DFT results

RbNaPtF₆ (space group P312) was studied in r²SCAN (remark: doubtful), where its effective mass of electrons equals 6.77 mₑ.

Within rVV10, β-lead monoxide (+0.5% biaxial strain in the (100) plane) is found to have a strain energy of 0.281 meV/atom and an average of the two in-plane principal stresses (tension taken as positive) of 0.445 GPa.

Within mTASK, Ag₂HgGeS₂Te₂ (space group C2) is found to have an effective mass of electrons of 0.12 mₑ.

Within GGA-PBEsol, ordered MgHf₀.₅Ti₀.₅O₃ (space group R3) (+0.75% uniaxial strain along [0001]) is found to have a static dielectric constant κ of 22.

WZrS₂Se₂ (space group P3m1) (+1.6% biaxial strain in the (0001) plane) was studied in r²SCAN+rVV10, where its lowest zone-center optical phonon frequency (negative if imaginary) equals 21.18 cm^-1.

Within GGA-PBEsol, RhIr₄Al₅ (space group P4/mmm) is found to have a lowest zone-center optical phonon frequency (negative if imaginary) of 64.37 cm^-1, a phonon-limited basal-plane resistivity at 300 K of 4.256 μΩ-cm, a ρ_c (phonon-limited, 300 K) of 4.375 μΩ-cm, an electron-phonon coupling constant λ of 0.108 and an electron MFP at 300 K of 88.93 nm.

SrBaNBr (space group R3̄m) was studied in HSE, where its computed minimum vertical band gap equals 2.441 eV.

In experiments on GeO2 (rutile-type, P42/mnm), the highest zone-centre phonon is 873 cm⁻¹ (300 K, micro-Raman spectroscopy). Within HISS, GeO₂ (germania) (space group Pna2₁) (remark: without LO-TO splitting) is found to have a highest-frequency Γ mode without LO–TO splitting of 1029 cm^-1.

Within PET-OMat-S (machine-learned potential), Ti₆AgSn (space group P6̄m2) is found to have a compression modulus of 113 GPa.

ScAl₅N₆ (space group P3m1) was studied in GGA-PBEsol, where its mean atomic volume equals 11 Å³ per atom.

Within PET-OMat-S (machine-learned potential), ordered Cd₀.₇₅Hg₀.₂₅S (space group Cmmm) (remark: without LO-TO splitting) is found to have a highest-frequency Γ mode without LO–TO splitting of 251 cm^-1.

Within r²SCAN, ordered MgLaLiSi₁.₅Ge₀.₅ (space group C2) is found to have a DOS within ~0.2 eV of E_F of 0.435 states/eV per atom.

Within GGA-PBEsol, Y₂LaCu (space group P4mm) is found to have a stiffness matrix element C13 of 36.39 GPa, a stiffness matrix element C33 of 60.57 GPa, a stiffness matrix element C44 of 27.67 GPa, a direction-averaged Drude plasma frequency of 3.802 eV, a basal-plane Drude plasma energy ħω_p of 4.203 eV and an intraband plasma energy for polarisation parallel to the c axis of 2.834 eV.

Within GGA-PBEsol, Ti₄Cr (space group I4/m) (-1.5% biaxial strain in the (001) plane) is found to have a cell length a of 6.978 angstrom, a length of lattice vector c of 3.104 angstrom, a calculated density of 5.350 g cm⁻³, a mean nearest-neighbour distance of 2.546 angstrom, a shortest bond length from Cr to its first coordination sphere of 2.546 angstrom and a distance from chromium to the furthest atom in its first coordination sphere of 2.546 angstrom.

Within r²SCAN, ZrTiSi (space group P6̄2m) is found to have a mean atomic volume of 18 Å³ per atom.

Cu2NiAl3 (space group P4/mmm) was studied in GGA-PBEsol, where its DOS within ~0.2 eV of E_F equals 0.227 states/eV per atom, its direction-averaged Drude plasma frequency equals 6.487 eV, its basal-plane Drude plasma energy ħω_p equals 6.499 eV, its intraband plasma energy for polarisation parallel to the c axis equals 6.463 eV, its ρ_0λ averaged over transport directions equals 11.75 10⁻¹⁶ Ω m² and its product of resistivity and electron mean free path in the ab plane equals 11.57 10⁻¹⁶ Ω m².

Within GGA-PBEsol, KN₃ (potassium azide) (space group R3̄m) (+2.25% shear strain between [1-100] and [11-20]) is found to have a strain energy of 0.190 meV/atom and a shear stress τ of 0.134 GPa.

Within HSE, HfTi5W2Zn4 (space group I4/mmm) is found to have an E_f of -0.1 eV per atom.

Within r²SCAN, In3AlS6 (space group Cm) (at 6 GPa) (remark: doubtful: the cell's symmetry or starting geometry may have kept it from a lower structure) is found to have a computed minimum vertical band gap of 0.912 eV.

Within r²SCAN, KHI₂ (space group I4/mcm) (-1.5% biaxial strain in the (001) plane) is found to have a cell length a of 7.924 angstrom, a length of lattice vector c of 8.755 angstrom, a calculated density of 3.551 g cm⁻³, a mean nearest-neighbour distance of 2.348 angstrom, a shortest bond length from K to its first coordination sphere of 3.666 angstrom and a distance from potassium to the furthest atom in its first coordination sphere of 3.666 angstrom.

CsLiSnBr₄Cl₂ (space group C2) (-2% biaxial strain in the (001) plane) was studied in r²SCAN, where its lowest zone-center optical phonon frequency (negative if imaginary) equals 28.39 cm^-1.

Within r²SCAN+D3(BJ), TiPtSSe3 (space group Pm) (+1.5% biaxial strain in the (100) plane) is found to have a mean atomic volume of 21 Å³ per atom.

Within mBEEF, Sc₃HfGa₂C₂ (space group P3m1) is found to have a mean atomic volume of 17 Å³ per atom.

Zn₂SnO₄ (zinc orthostannate) (space group I4₁/amd) (at 9 GPa) was studied in GGA-PBEsol, where its mean atomic volume equals 10 Å³ per atom.